Q: What does DFT-HSE06 give for SbInPAs (R3m) (2 GPa)?
A: The electronic density of states near the Fermi level (within about 0.2 eV) is 0.122 states/eV per atom.

Q: What does DFT-PBEsol give for FePd6Ni2 (Fmmm)?
A: The lattice parameter along the a axis is 3.821 Å, the b-axis length is 11.01 Å, the cell parameter along the c axis is 11.45 Å, the crystallographic density Dx is 11.19 g/cm3, the average distance from each atom to its closest neighbor is 2.578 Å and the shortest Pd–neighbor distance in the first coordination shell is 2.574 Å.

Task: estimate the DFT-HSE06 result for Sn₂SbTeSe₃ (C2).
Answer: electronic density of states near the Fermi level (within about 0.4 eV) 0.283 states/eV per atom

Task: estimate the vdW-DF-cx result for FeKF₆ (R3̄) (remark: doubtful).
Answer: electron effective mass 5.86 m_0

Q: What does r²SCAN+D3(BJ) give for NaH₂I (P2₁/m)?
A: The formation energy per atom is -0.81 eV atom⁻¹.

As measured, CO2 (Pa-3) has a volume of 14.82 Å³/atom (150 K, diffraction).
Q: What does SevenNet-0+D3(BJ) (machine-learned potential) give for CO₂ (Pnma)?
A: The atomic volume is 13.8 Å3/atom.

Task: estimate the DFT-r2SCAN result for Ir₂Ca₅SrO₁₂ (P1).
Answer: largest on-site spin moment 1.670 Bohr magnetons

Q: What does DFT-PBEsol give for TaPb₅Sb₃O₁₅ (P3m1)?
A: The electron effective mass is 0.48 m_0.

Task: estimate the r²SCAN+D3(BJ) result for C5N4 (R3c) (+6.75% shear strain between [1-100] and [11-20]).
Answer: calculated band-gap energy 5.95 eV

Q: What does PET-OMat-S (machine-learned potential) give for TaMo3 (Fm-3m)?
A: The atomic volume is 16.3 Å3/atom.

Measurements on unstrained InN (P63mc) find a band gap of 0.7 eV (approximate).
Q: What does B3PW91 give for InN (P42/mnm) (-1.5% biaxial strain in the (001) plane)?
A: The calculated minimum direct band gap is 1.139 eV.

Task: estimate the PET-OMAD-S (machine-learned potential) result for SnSi₄C (Imm2).
Answer: atomic volume 18.3 Å3/atom

Task: estimate the HISS result for Sn₄CuNi₂Co (P3m1).
Answer: calculated band-gap energy 0.00 eV

Task: estimate the DFT-r2SCAN result for Cr4AuGeC2 (P-6m2).
Answer: wavenumber of the lowest-lying optical phonon at the Brillouin zone centre (negative if imaginary) 59.15 cm-1

Task: estimate the DFT-r2SCAN result for Co₃Rh₂ (Fmmm) (2.5 GPa).
Answer: net spin moment 1.45 μB per atom

Q: What does MACE-MPA-0+D3(BJ) (machine-learned potential) give for tetradymite-type Bi₂Te₂Se (R3̄m)?
A: The atomic volume is 32.1 Å3/atom.